formula & symmetry & method & remark & highest zone-center phonon frequency [cm⁻¹] & experiment \\
\hline
La4O4SeS2 & Amm2 & DFT-r2SCAN & without LO-TO splitting & 491 & - \\
SrFe₂P₂O₈ & P2₁/c & r2SCAN+U & without LO-TO splitting & 1133 & - \\
BiSeI & Pnma & r2SCAN+rVV10 & without LO-TO splitting & 191 & BiSeI (Pnma): highest zone-centre phonon = 181 cm⁻¹ (film, Raman) \\
Zn2SnTa2O8 & C2/c & DFT-r2SCAN & has imaginary modes; without LO-TO splitting & 785 & - \\
CaMgSi2O6 & C2/c & DFT-r2SCAN & without LO-TO splitting & 1039 & highest zone-centre phonon = 1074 cm⁻¹ (powder, FTIR absorption peak) \\
Co2P2O7 & P21/c & r2SCAN+U & without LO-TO splitting & 1195 & - \\
C₁₃H₁₄Cl₂CoN₂ & Imm2 & r2SCAN+rVV10 & without LO-TO splitting & 3450 & - \\
NaAgF4 & I4/mcm & DFT-r2SCAN & without LO-TO splitting & 578 & - \\